First-principles data

crystal & symmetry & system & method & remark & atomic volume [Å^3/atom] & observed \\
\hline
Nb2CoCuSn2 & P3m1 & - & PBE & - & 17 & - \\
TiWCSi & R3m & - & r2SCAN & - & 13 & - \\
LaAuGa3 & I-4m2 & - & LDA & - & 19 & - \\
Au & Fm-3m & at 16 GPa & PBE+D3(BJ) & - & 16 & Au (Fm-3m) at ambient pressure: volume = 16.88 Å³/atom (293 K, diffraction) \\
Al$_2$ScInO$_6$ & P2$_1$/c & -0.5% biaxial strain parallel to (001) & PBE & - & 11 & - \\
Zn$_4$Be$_4$S$_7$Se & P3m1 & - & PBE & - & 18 & - \\
W2MoN3 & P-6m2 & -2% uniaxial strain along [1-100] & PBE & - & 10 & - \\
RhRu$_9$ & P-6m2 & -3% biaxial strain parallel to (0001) & PBEsol & - & 13 & - \\
Mn$_2$Ti & P6$_3$/mmc & -1.5% uniaxial deformation along [1-100] & PBEsol & - & 12 & unstrained Mn2Ti (P63/mmc): volume = 13.38 Å³/atom (diffraction) \\
ordered HfS$_{1.5}$Se$_{0.5}$ & P3m1 & - & PBE+D3(BJ) & doubtful & 22 & - \\
GaInCu$_2$S$_4$ & I-4 & - & PBE & - & 20 & - \\
Ni$_9$PtFeMn & P4mm & - & PBEsol & - & 11 & - \\
L21 InAu$_2$Lu & - & -1.5% biaxial strain parallel to (001) & r2SCAN & - & 20 & unstrained InAu2Lu (Fm-3m): volume = 19.84 Å³/atom (diffraction) \\
Co & Fm-3m & - & PBEsol & - & 11 & volume = 11.13 Å³/atom (diffraction) \\
AlB$_7$N$_8$ & P-6m2 & under an applied pressure of 2 GPa & PBE+D3 & - & 9 & - \\
CuScK$_2$I$_6$ & Fm-3m & - & PET-OMat-S (machine-learned potential) & - & 39 & - \\
CaHgZn2S4 & P3m1, trigonal & - & MACE-MPA-0 (machine-learned potential) & - & 24 & - \\
CsCl-type thallium bromide & - & - & r2SCAN & - & 32 & volume = 31.52 Å³/atom (diffraction) \\
AlFeY$_2$O$_6$ & Fm-3m & - & PBE & - & 10 & - \\
HfZrSr$_2$O$_6$ & I4/m & -1.5% biaxial strain parallel to (110) & PET-OMat-S (machine-learned potential) & - & 14 & - \\
PdPtTi$_2$Si$_4$ & Pm & +1% uniaxial deformation along [010] & r2SCAN & - & 15 & - \\
Ga4SeS3 & P3m1 & at 2 GPa & PET-OMat-S+D3(BJ) (machine-learned potential) & - & 21 & - \\
Sn$_3$ZrTe$_8$ & R-3m & - & PET-OMat-S (machine-learned potential) & - & 34 & - \\
NiCoSi$_4$ & P4/mmm & -0.75% uniaxial deformation along [001] & AM05 & - & 13 & - \\
MgLa2Co4Ge4 & Cmcm & - & PBE & - & 18 & - \\
BiAu$_3$ & Fm-3m & - & MACE-MPA-0 (machine-learned potential) & - & 21 & - \\
MgN$_2$ & I4/mmm & - & RPBE & - & 11 & - \\
aluminum tantalate (AlTaO$_4$) & Pbcn & - & PBE & - & 10 & volume = 10.06 Å³/atom (diffraction) \\
Zr$_5$PbBa$_4$O$_{15}$ & P4/mmm & - & MACE-MPA-0 (machine-learned potential) & - & 15 & - \\
A15 trichromium silicide & - & - & r2SCAN & - & 11 & volume = 11.81 Å³/atom (diffraction) \\
ZnCdSeTe & P3m1 & - & PBE+D3 & - & 29 & - \\
tetragonal AuCsI$_3$ & - & - & MACE-MPA-0 (machine-learned potential) & - & 46 & volume = 41.49 Å³/atom (297 K, diffraction) \\